Simulation summary

rhombohedral TiTaO4 (R-3m) / r²SCAN / DOS within ~0.2 eV of EF 0.669 states/eV per atom / electron spin polarization in an energy window around EF 98.93 % / largest local spin magnetic moment μ_spin 0.863 μB
B2 MgAg (Pm-3m) / AM05 / V/N 17.9 Å³ per atom [experimental value: volume = 18.16 Å³/atom (diffraction)]
AlGaP2 (P-4m2) / PET-MAD-S 1.6 (machine-learned potential) / V/N 20.4 Å³ per atom
trigonal MoSSe (P-3m1), -4.5% biaxial strain in the (0001) plane / GFN1-xTB (tight binding) (remark: doubtful: it relaxed to a cell whose proportions differ from the given one's by over 8%) / total energy per atom referenced to zero strain 44.04 meV/atom / average in-plane stress (σxx + σyy)/2 (tensile > 0) -8.818 GPa
orthorhombic Ta3Mo5 (Pmmm), -1.5% biaxial strain in the (010) plane / BLYP / calculated electronic band gap 0.00 eV
monoclinic Ta3NbC4 (C2/m) / PW91 / DOS within ~0.2 eV of EF 0.340 states/eV per atom
rutile TiO2 (P42/mnm) / PET-MAD-S 1.6 (machine-learned potential) (remark: without LO-TO splitting) / top zone-centre optical mode 783 cm⁻¹ [experimental value: highest zone-centre phonon = 826 cm⁻¹ (rutile, Raman-active B2g mode)]
tetragonal Pb2HfZrO6 (P4/mmm), at 16 GPa / MACE-MPA-0 (machine-learned potential) / V/N 13.5 Å³ per atom
rhombohedral Ag5As (R32), -1.6% biaxial strain in the (0001) plane / PET-OMAD-S (machine-learned potential) / V/N 16.6 Å³ per atom
BaSrIrO4 (I4mm), -2% biaxial strain in the (001) plane / SevenNet-0 (machine-learned potential) / total energy per atom referenced to zero strain 7.430 meV/atom / average in-plane stress (σxx + σyy)/2 (tensile > 0) -4.252 GPa
orthorhombic TaNbRu5Pt (Pmm2), -2% biaxial strain in the (001) plane / GGA-PBE / calculated electronic band gap 0.00 eV
orthorhombic MgAl3 (Cmmm), +3% biaxial strain in the (001) plane, other dimensions held / MACE-MPA-0 (machine-learned potential) / minimum optical phonon frequency ω_min at the Γ point (imaginary modes negative) 73.27 cm⁻¹